First-principles data

- spinel silicon nitride: a search for surface states (r2SCAN) (remark: may differ on a face or cut of like energy) theoretical extension of empty surface states into the gap from the conduction band edge 3.18 eV, theoretical energy by which filled surface states extend into the bandgap 0.53 eV, theoretical energy range of the band gap covered by surface states 3.72 eV
- (101)-oriented calcium-ferrite-type CaGa2O4 surface: r2SCAN+rVV10 γ_surf 1.63 J/m^2
- tetragonal Sr3PbCl8 (space group No. 139): hybrid DFT (HSE06) theoretical E_g (direct) 5.74 eV, theoretical E_g^SOC 4.53 eV
- 4H-tin(IV) sulfide: r2SCAN+rVV10 calculated density 4.38 g/cc, energy above the convex hull of competing phases -86 meV atom⁻¹, cohesive energy per atom 3.73 eV per atom; vs measured: SnS2 (P-3m1): density 4.5 g/cm³ (288 to 298 K), cohesive energy 3.49 eV per atom (heats of formation)
- rhombohedral Pb3Te2Br2 (space group No. 166): r2SCAN+rVV10 bulk modulus 25 GPa
- chalcopyrite AGSe: DFT (r2SCAN) V/N 24.9 A^3/atom; vs measured: volume 24.42 Å³/atom (diffraction)
- monoclinic La24ScIn7O48 (space group No. 8): r2SCANh net magnetization 0.00 Bohr magnetons per atom
- rhombohedral AlSiS (space group No. 166): the study of doping limits (r2SCAN+rVV10, against HSE06's band edges) n-type doping limit (E_CBM − E_F) -0.245 eV, p-type dopability limit above the valence band edge -0.73 eV
- orthorhombic SmErO3 (space group No. 62): r2SCAN+rVV10 calculated density 8.62 g/cc, energy above the convex hull of competing phases 30 meV atom⁻¹
- (11-20)-oriented rhombohedral Sr3Ga2O6 surface (space group No. 166): DFT (r2SCAN) γ_surf 1.05 J/m^2
- trigonal U16Co24Si7 (space group No. 164), without spin polarization: DFT (r2SCAN) theoretical band-gap energy 0.00 eV
- cubic TmPd6Bi (space group No. 225): DFT (r2SCAN) calculated density 12.49 g/cc, Fermi-level density of states 0.31 per eV per atom
- alumotantite (aluminium tantalate): DFT (r2SCAN) heat of formation -3.22 eV per atom
- tetragonal ordered Mg0.4Cd0.6Se (space group No. 119): hybrid DFT (HSE06) V/N 27.9 A^3/atom
- tetragonal TiGe2O6 (space group No. 136): r2SCAN+rVV10 heat of formation -2.36 eV per atom
- (113)-oriented orthorhombic Fe4Ni surface (space group No. 69): DFT (r2SCAN) workfunction 4.45 eV